crystal & symmetry & case & measured & theory & remark & top zone-centre optical mode [cm^-1] \\
\hline
tetragonal Nb5 Ru1 & P4/mmm & +1.6% uniaxial strain parallel to [100] & - & r²SCAN & without LO-TO splitting & 247 \\
monoclinic Au1 La1 Se2 & C2/m & (001)-plane biaxial strain: -3% & - & PBEsol & without LO-TO splitting & 232 \\
tetragonal B2 Ga2 N1 Sr1 & I4/mmm & 5 GPa & - & r²SCAN & without LO-TO splitting & 1321 \\
Ba2CdO3 & Immm & - & - & PBEsol & without LO-TO splitting & 371 \\
SiBr4 & I-42m & at 4 GPa & - & rVV10 & without LO-TO splitting & 456 \\
tetragonal Cl5 Cs2 K1 O1 Zr1 & I4mm & - & - & r²SCAN & without LO-TO splitting & 827 \\
rhombohedral Cu1 O1 Sc2 & R3m & (0001)-plane biaxial strain: +1.5% & - & r²SCAN & without LO-TO splitting & 344 \\
Cs2Na3LiAsP & Pm & - & - & LDA & without LO-TO splitting & 308 \\
rhombohedral Au2 Br6 La1 Rb1 & R3 & - & - & PBEsol & without LO-TO splitting & 171 \\
monoclinic Ag2 Cs1 H5 K2 & C2/m & lattice parameters set to CsK$_2$Na$_2$H$_5$ values & - & r²SCAN & without LO-TO splitting & 1334 \\
orthorhombic Ag4 Hf1 Mg1 & Cmmm & 1.5 GPa & - & PBEsol & without LO-TO splitting & 242 \\
cubic Mg2 Se4 Si1 & Fd-3m & 1.5 GPa & - & PBEsol & without LO-TO splitting & 399 \\
tetragonal In3 Pd2 Rh1 & P4/mmm & - & - & PBEsol & without LO-TO splitting & 170 \\
monoclinic B1 N6 Sc5 & P2/m & - & - & PBEsol & without LO-TO splitting & 710 \\
orthorhombic Pb1 Rb2 Sb2 & Ibam & lattice parameters set to Cs$_2$PbSb$_2$ values & - & PET-OMat-S (machine-learned potential) & without LO-TO splitting & 126 \\
tetragonal Cu1 Ni1 Rh1 Ta1 & I-4m2 & - & - & HSE06 & without LO-TO splitting & 236 \\
trigonal Hg3 Mg1 S4 & P3m1 & +4.5% shear deformation between [1-100] and [0001] & - & HSE06 & without LO-TO splitting & 349 \\
orthorhombic H5 K1 Na2 Zn1 & Immm & (001)-plane biaxial strain: -0.5% & - & r2SCAN+D3(BJ)-ATM & without LO-TO splitting & 1332 \\
monoclinic Br4 O1 Tl1 W1 & C2/m & +1.6% biaxial strain parallel to (100), zero out-of-plane strain & - & rVV10 & without LO-TO splitting & 386 \\
orthorhombic Al1 O4 V1 & Cmcm & lattice parameters set to ScVO$_4$ values & - & r²SCAN & without LO-TO splitting & 941 \\
Pb2SSe & C2/m & -3% biaxial strain in the (001) plane, other dimensions held & - & PET-OMAD-S (machine-learned potential) & without LO-TO splitting & 221 \\
zinc-blende GaN & F-43m & 12 GPa & GaN (F-43m) at ambient pressure: highest zone-centre phonon = 552 cm⁻¹ & PET-OMAD-S (machine-learned potential) & without LO-TO splitting & 581 \\
Na2Li2SnO4 & C2/m & +3% uniaxial strain along [100] & - & r²SCAN & without LO-TO splitting & 603 \\
tetragonal La1 Pt1 Si1 & I4$_1$md & - & - & PET-OMat-S (machine-learned potential) & without LO-TO splitting & 314 \\
tetragonal Bi1 N1 Y2 & P4/nmm & (110)-plane biaxial strain: +1% & - & HSE06 & without LO-TO splitting & 502 \\
BaSrPdAg & Amm2 & - & - & r²SCAN & without LO-TO splitting & 122 \\
trigonal Mo3 S5 Se1 & P3m1 & - & - & GFN1-xTB (tight binding) & doubtful: it relaxed to a cell whose proportions differ from the given one's by over 8%; without LO-TO splitting & 400 \\
monoclinic Cu1 Ga2 Li1 S2 Se2 & C2 & (010)-plane biaxial strain: -1.2% & - & PET-OMat-S+D3(BJ) (machine-learned potential) & without LO-TO splitting & 449 \\
orthorhombic Na3 P1 S4 & Pmn2$_1$ & - & Na3 P1 S4 (P-421c): highest zone-centre phonon = 570 cm⁻¹ (powder, 100 K, Raman) & MACE-MPA-0 (machine-learned potential) & without LO-TO splitting & 513 \\
tetragonal P1 Ta1 & I4$_1$md & +1.6% biaxial strain parallel to (001), zero out-of-plane strain & unstrained P1 Ta1 (non-centrosymmetric body-centred tetragonal (NbAs type), I41md): highest zone-centre phonon = 410.9 cm⁻¹ (single crystal, 300 K, polarized micro-Raman) & PBEsol & without LO-TO splitting & 396 \\
triclinic Al1 Cd1 Ga1 S1 Se3 & P1 & (001)-plane biaxial strain: +1% & - & HSE12 & without LO-TO splitting & 419 \\
tetragonal K1 P1 Zn1 & P4/nmm & - & - & PBEsol & without LO-TO splitting & 278 \\